First-principles data

Ag5Al4 [I4/mmm] by HSE06 -> calculated VBM–CBM gap 0.00 eV
CaVAs₂O₈(100) surface [C2/m, No. 12], 4.0 Å film by HSEsol -> calculated VBM–CBM gap 0.34 eV
Ba₄SbTe₂Br(100) surface [I4/mmm, No. 139], 6.9 Å film by GW (G0W0 from r2SCAN) -> calculated VBM–CBM gap 2.70 eV
HgTl, (110) film, about 11 Å thick, with Mg for the outermost Hg by HSE03 -> calculated VBM–CBM gap 0.00 eV
KNaTeBr₆(11-20) surface [P312, No. 149], 3.7 Å film by HISS -> calculated VBM–CBM gap 0.00 eV
CaBiSbO₆ [P312, No. 149] by SCAN -> calculated VBM–CBM gap 1.92 eV
MnFeB₂(010) surface [Amm2, No. 38], 4.3 Å film by r2SCAN+rVV10 -> calculated VBM–CBM gap 0.00 eV
CoWP₂(11-20) surface [P6₃/mmc, No. 194], 8.2 Å film by r²SCAN -> calculated VBM–CBM gap 0.00 eV
Ti4AlSiC2 [P-6m2], (11-20) surface, 4.5 Å film by HSE06 -> calculated VBM–CBM gap 0.00 eV
Cs₂TlVSe₄(100) surface [I-42m, No. 121], 12.7 Å film by HISS -> calculated VBM–CBM gap 2.72 eV
Sr₂CuCrO₃S(100) surface [P4/nmm, No. 129], 9.7 Å film by HSE06 -> calculated VBM–CBM gap 2.05 eV
Mn₃P, (001) film, about 9 Å thick by r²SCAN (remark: not the ground state) -> calculated VBM–CBM gap 0.00 eV
HgGeS(11-20) surface [P3m1, No. 156], 7.1 Å film by HSE06 -> calculated VBM–CBM gap 1.53 eV
MnCo5Ga2 [I4/mmm] by PBEsol -> calculated VBM–CBM gap 0.00 eV
YNiAl₃(001) surface [Pnma, No. 62], 21.1 Å film by HSEsol -> calculated VBM–CBM gap 0.00 eV
gallium orthotantalate(010) surface [Pna2₁, No. 33], 13.9 Å film by HSE06 -> calculated VBM–CBM gap 4.80 eV; vs experiment: bulk GaTaO4 (P2/c): band gap = 4.61 eV (powder, diffuse reflectance)